B2 CoFe [Pm-3m], at 12 GPa / MEAM (force field) (remark: without LO-TO splitting) / ω_max(Γ) 314 cm⁻¹
delafossite YCuO2 [R-3m] / PBE (remark: without LO-TO splitting) / ω_max(Γ) 651 cm⁻¹
GeSnTe2 [R-3m, #166], (0001) plane strained biaxially by +3.6% / PBEsol (remark: without LO-TO splitting) / ω_max(Γ) 130 cm⁻¹
rock-salt CrN / PET-OMat-S (machine-learned potential) (remark: not the ground state; without LO-TO splitting) / ω_max(Γ) 188 cm⁻¹ [experiment: CrN (Fm-3m): highest zone-centre phonon 403 cm⁻¹ (film, 300 K, far-infrared ellipsometry)]
N2TiV [Pmm2, #25] / PBEsol (remark: without LO-TO splitting) / ω_max(Γ) 614 cm⁻¹
Sn2CGe [Pm] / rev-vdW-DF2 (remark: without LO-TO splitting) / ω_max(Γ) 807 cm⁻¹
alpha-Bi2Mg3 / r2SCAN (remark: without LO-TO splitting) / ω_max(Γ) 239 cm⁻¹
Ga3AlAs4 [I-42m], +0.5% biaxial strain in the (100) plane / r2SCAN (remark: without LO-TO splitting) / ω_max(Γ) 360 cm⁻¹
MgPb5Se3Te3 [P3m1, #156] / PET-OMat-S (machine-learned potential) (remark: without LO-TO splitting) / ω_max(Γ) 244 cm⁻¹
Si3Sn [P3m1, #156], same cell size and shape as GeSi3 / GFN1-xTB (tight binding) (remark: without LO-TO splitting) / ω_max(Γ) 502 cm⁻¹
GeSi3WZr [Amm2, #38] / PET-OMAD-S (machine-learned potential) (remark: without LO-TO splitting) / ω_max(Γ) 342 cm⁻¹
Mo2W [P-3m1, #164], under biaxial strain of +1% in the (0001) plane, other dimensions fixed / EAM (force field) (remark: without LO-TO splitting) / ω_max(Γ) 245 cm⁻¹
GeZrN2 [P-6m2] / PET-OMat-S (machine-learned potential) (remark: without LO-TO splitting) / ω_max(Γ) 519 cm⁻¹
1T-HfS2 [P-3m1, #164], [11-20] axis strained uniaxially by +2% / PET-OMat-S+D3(BJ) (machine-learned potential) (remark: without LO-TO splitting) / ω_max(Γ) 331 cm⁻¹ [experiment: unstrained HfS2 (P-3m1): highest zone-centre phonon 336 cm⁻¹ (single crystal, Raman scattering)]
K4O6SbTa [P3, #143], -4.5% [0001] uniaxial strain, lateral dimensions fixed / SevenNet-l3i5+D3(BJ) (machine-learned potential) (remark: without LO-TO splitting) / ω_max(Γ) 786 cm⁻¹
In4AlAsSb4 [R3m] / PET-OMAD-S (machine-learned potential) (remark: without LO-TO splitting) / ω_max(Γ) 309 cm⁻¹